Simulation summary

When K3 O3 Tl1 in P2<sub>1</sub>/c is calculated with DFT (r2SCAN), the computed minimum direct energy gap is 1.82 eV. When Bi1 O3 Rb1 in Cmmm is calculated with r²SCAN+rVV10, the atomic volume is 15.6 Å³/atom. When β-MgCl<sub>2</sub> is calculated with QSGW, the computed bandgap energy is 9.67 eV. Experiment gives MgCl2 (R-3m) a band gap of 9.2 eV. We ran PBEsol, harmonic on Al2 S4 Zn1 in Pc and found that its lowest non-acoustic phonon frequency at Γ using the PBEsol functional (negative values denote imaginary modes) is 75 cm^-1, its ω<sub>max</sub>(Γ) (PBEsol, no NAC) is 468 cm^-1, its PBEsol frequency of the softest cell-doubling mode (negative values denote imaginary modes) is 54 cm^-1, its PBEsol frequency of the most unstable phonon mode (negative, or 0 if no mode is unstable) is 0 cm^-1, its highest phonon frequency calculated with PBEsol is 496 cm^-1 and its PBEsol mean phonon frequency ⟨ω⟩ is 261 cm^-1. We ran DFT (r2SCAN) on Cu1 Mn1 Na1 Te2 in Fdd2 and found that its computed bandgap energy is 1.64 eV. We ran DFT (r2SCAN) on Ge1 O6 Sr2 Ti1 in P4/mmm and found that its D<sub>calc</sub> is 5.67 g cm⁻³ and its cohesive energy is 5.88 eV atom⁻¹. When F2 Hg4 S1 in Fmm2 is calculated with r²SCAN+D4, the D<sub>calc</sub> is 9.88 g cm⁻³. When As1 Cr1 F1 Sr1 in P4/nmm is calculated with DFT (r2SCAN), the D<sub>calc</sub> is 5.12 g cm⁻³, the signed distance to the hull of all other phases (positive above) is -37 meV per atom, the cohesive energy is 4.31 eV atom⁻¹ and the electronic density of states at the Fermi level N(E<sub>F</sub>) is 0.41 per eV per atom. We ran DFT (r2SCAN) on rhombohedral BaTiO<sub>3</sub> and found that its atomic volume is 13.0 Å³/atom. Experiment gives it a volume of 12.84 Å³/atom (diffraction). When Ba2 Co1 Ni1 O6 in R-3m is calculated with DFT (r2SCAN), the maximum local moment m<sub>max</sub> is 1.59 Bohr magnetons, the μ_0M_s is 0.28 T and the energy of the lowest non-ferromagnetic order relative to the ferromagnetic state is 11 meV per magnetic atom. We ran DFT (PBE) on Rh3 Te8 in R-3 and found that its bulk modulus B is 61 GPa. We ran DFT (r2SCAN) on Gd1 Pb1 Pd1 in P-62m and found that its modulus of rigidity (G) is 33 GPa and its Young's modulus is 89 GPa.